DFT results

monoclinic C$_7$H$_6$As$_2$ [P2$_1$, No. 4] by rVV10 => lowest zone-center optical phonon frequency (negative if imaginary) 30.84 1/cm
trigonal NaFeO$_6$I [P312, No. 149], at 5 GPa by rMGGAC => theoretical band gap 0.71 eV
triclinic C$_{10}$H$_{11}$NTe [P$\bar{1}$, No. 2], at 1 GPa by r2SCAN+D3(BJ) => orientationally averaged effective hole mass (harmonic average) 2.418 m_0
PtNi3S6 [R-3], R-3 order with 12% unlike pairs by SOGGA (remark: doubtful: it includes the strain energy of another functional's geometry) => formation enthalpy -0.36 eV atom⁻¹
orthorhombic Au$_4$Cu$_3$ [Immm, No. 71] by EAM (force field) (remark: doubtful: it relaxed to a cell whose proportions differ from the given one's by over 8%) => K$_0$ 139 GPa
tetragonal CsRbIrCl$_4$Br$_2$ [I$\bar{4}$m2, No. 119] by optB88-vdW => theoretical band gap 0.00 eV
cubic ZrPdAuTl [F$\bar{4}$3m, No. 216] by LAK => average DOS within approximately ±0.2 eV of the Fermi level 0.388 states/eV per atom, average Fermi velocity 6.606 10⁵ m/s
tetragonal HfTiIr$_4$Zn$_2$ [I$\bar{4}$m2, No. 119], (001) biaxial strain, ε = -0.8% by GAM => theoretical band gap 0.00 eV
trigonal Co$_2$Pd$_7$ [P$\bar{3}$1m, No. 162] by MACE-MPA-0 (machine-learned potential) => K$_0$ 165 GPa
tetragonal Pb$_2$RuTaO$_6$ [P4/mmm, No. 123] by HSE12s => largest local magnetic moment (spin contribution) 0.815 μ_B
tetragonal CaAgTeF [P4/nmm, No. 129], +0.5% uniaxial deformation along [001] by r²SCAN => cell volume per atom 20.9 Å³ per atom
trigonal Ag$_7$Ga$_2$ [P$\bar{3}$m1, No. 164] by MS0 => average DOS within approximately ±0.2 eV of the Fermi level 0.266 states/eV per atom
gamma-Ba$_4$Ta$_2$O$_9$ [P6$_3$/m, No. 176], +2.4% uniaxial deformation along [1$\bar{1}$00], cell otherwise fixed by GGA-PBEsol => low-frequency dielectric constant 19.5
orthorhombic Pd$_2$CuSb [Immm, No. 71] by r²SCAN => cell volume per atom 15.7 Å³ per atom
triclinic MnTiF$_6$ [P$\bar{1}$, No. 2], (010) biaxial strain, ε = -3% by HSE12s (remark: doubtful) => average electron effective mass 6.90 m_0
hexagonal TiCrP [P$\bar{6}$2m, No. 189], (0001) biaxial strain, ε = +0.8% by MS-B86bl => theoretical band gap 0.00 eV
monoclinic C$_2$H$_7$ClN$_4$O$_5$ [P2$_1$/c, No. 14], at 2 GPa by DD-RSH-CAM => theoretical min. direct gap 9.240 eV
cubic Ni$_2$CuSn [Fm$\bar{3}$m, No. 225], at 4 GPa by PET-OMat-S (machine-learned potential) => cell volume per atom 13.0 Å³ per atom; vs measured: Ni2CuSn (Fm-3m) at ambient pressure: volume 13.05 Å³/atom (diffraction)
rhombohedral Mg$_7$S$_3$Te$_4$ [R3m, No. 160] by SevenNet-0 (machine-learned potential) => formation enthalpy -1.07 eV atom⁻¹
wurtzite CdS by mBEEF => cell volume per atom 25.8 Å³ per atom; vs measured: volume 25.12 Å³/atom (diffraction)
rhombohedral RbPrSe$_2$ [R$\bar{3}$m, No. 166], at 1 GPa by GGA-PBEsol => unit-cell parameter a 4.266 angstrom, c 23.35 angstrom, crystal density 5.201 g/cm3, mean NN distance 3.037 angstrom, shortest Se nearest-neighbour distance 2.922 angstrom, longest Se bond length in the first coordination shell 2.922 angstrom; vs measured: RbPrSe2 (R-3m) at ambient pressure: a = 4.352, c = 23.655 Å (153 K, diffraction)
orthorhombic NbWNi$_2$Rh$_2$ [Imm2, No. 44] by SevenNet-l3i5 (machine-learned potential) (remark: without LO-TO splitting) => highest phonon wavenumber at q = 0 (without LO–TO splitting) 387 1/cm
orthorhombic Ca$_2$LaPt$_2$PdGa$_3$ [Amm2, No. 38], at 3 GPa by r2SCAN+SOC => cell volume per atom 19.8 Å³ per atom
trigonal WV$_2$S$_2$Se$_4$ [P3m1, No. 156], under +4.5% shear between [11$\bar{2}$0] and [1$\bar{1}$00] by r2SCAN+rVV10 => net magnetic moment μ 0.22 Bohr magnetons per atom
CaCuO2 [P4/mmm] by SCAN => theoretical band gap 0.00 eV; vs measured: band gap 1.5 eV
tetragonal Sc$_4$Pt$_3$Zn [P4/mmm, No. 123] by GGA-PBEsol => cell volume per atom 17.4 Å³ per atom
orthorhombic NbWCr$_4$ [Pmma, No. 51] by PET-OMat-S (machine-learned potential) (remark: without LO-TO splitting) => highest phonon wavenumber at q = 0 (without LO–TO splitting) 393 1/cm
LuAlSi2 [P-3m1] by r²SCAN => C33 123.6 GPa, C44 53.23 GPa, Hill-averaged Poisson ratio 0.294, polycrystalline longitudinal sound velocity 5.006 km/s, transverse elastic wave velocity in the polycrystal 2.705 km/s, Θ$_D$ (elastic) 338.8 K
tetragonal U$_2$CoC$_2$ [I4/mmm, No. 139] by PBEsol+SOC => average DOS within approximately ±0.2 eV of the Fermi level 1.722 states/eV per atom
monoclinic Ag$_8$Sn$_2$Sb [C2/m, No. 12] by GGA-PBEsol => theoretical band gap 0.00 eV
HfCu4Zn [F-43m], -0.5% uniaxial strain along [110] by PET-OMat-S (machine-learned potential) => E$_{strain}$ 0.177 meV/atom, longitudinal stress in uniaxial tension (+) or compression (−) -0.823 GPa
monoclinic As$_2$Se$_3$ [C2/m, No. 12], at 3 GPa by r2SCAN+D3(BJ) => cell volume per atom 22.0 Å³ per atom; vs measured: As2Se3 (C2/m) at ambient pressure: volume 23.13 Å³/atom (diffraction)